LaScO3 (space group P63/mmc), (10-10) surface, 12.9 Å film by DFT-PBEsol -> electron affinity χ 2.40 eV
vacancy-ordered double perovskite cesium hexachlorostannate(IV) by HSE06@PBE -> calculated minimum direct band gap 3.954 eV; vs experiment: optical gap 4.89 eV (powder, diffuse reflectance)
Mg2CdZnTe4 (space group Cm) by PBE0 -> calculated width of the largest electronic gap close to E$_{F}$ 2.917 eV, calculated ε(lowest unoccupied) − ε(highest occupied) 2.917 eV
trigonal ordered HgSe$_{0.5}$Te$_{0.5}$ (space group P3m1, no. 156), (11$\bar{2}$0) facet, 6.6 Å thick film by RPBE+D3(BJ) -> calculated E$_{g}$ 1.37 eV
theta-aluminium oxide, Ga replacing Al (Ga$_\text{Al}$) (4-fold site), on 1 of 12 sublattice sites by DFT-PBEsol (remark: doubtful: it includes the strain energy of another functional's geometry) -> substitutional energy 2.79 eV
CaSO4 (space group F-43m) by PBE+D4 -> calculated E$_{g}$ 5.02 eV
monoclinic AlB$_{3}$N$_{2}$P$_{2}$ (space group Cm, no. 8), (010) facet, 7.6 Å thick film by HSE06@PBE -> IP 5.30 eV
L12-ordered Au$_{3}$Cu, (111) facet, 9.2 Å thick film by RPBE -> WF 4.80 eV
tetragonal LaRuSi (space group P4/nmm, no. 129), Fe replacing Ru (Fe$_\text{Ru}$), on 1 of 8 sublattice sites by SCAN -> mean density of states in a window of roughly ±0.4 eV centred on E$_{F}$ 0.635 states/eV per atom
monoclinic Sc$_{2}$In$_{2}$AlGaN$_{6}$ (space group Cm, no. 8) by DFT-PBEsol -> electron effective mass m* 0.29 m_0
α-stannous oxide (space group P4/nmm, no. 129) by DFT (LDA) -> atomic volume 16.7 Å³ per atom; vs experiment: volume 17.48 Å³/atom (diffraction)
InS, sheet by DFT-PBEsol -> a-axis length 3.833 Å, ⟨d$_{NN}$⟩ 2.514 Å, distance between the outermost atomic planes 5.156 Å, average bond length from In to its 4 closest atoms 2.578 Å
trigonal In$_{3}$AlGa$_{2}$P$_{3}$As$_{3}$ (space group P31m, no. 157), neutral H in an interstitial position (H$_\text{i}$), 36-atom host supercell, chemical potentials taken from the elemental phases by DFT (r2SCAN) (remark: doubtful: it includes the strain energy of another functional's geometry) -> defect formation enthalpy ΔH$_{f}$ 1.48 eV
Li4Ag2BiSb (space group P-4m2) by DFT-PBEsol -> atomic volume 18.3 Å³ per atom
orthorhombic hafnium dioxide (HfO$_{2}$) (space group Pbca, no. 61), (001) facet, 5.1 Å thick film by DFT (r2SCAN) -> surface energy per unit area 1.78 J m-2
rhombohedral ordered InP$_{0.4}$As$_{0.6}$ (space group R3m, no. 160), (11$\bar{2}$0) facet, 6.4 Å thick film by DFT-PBEsol -> surface energy per unit area 0.63 J m-2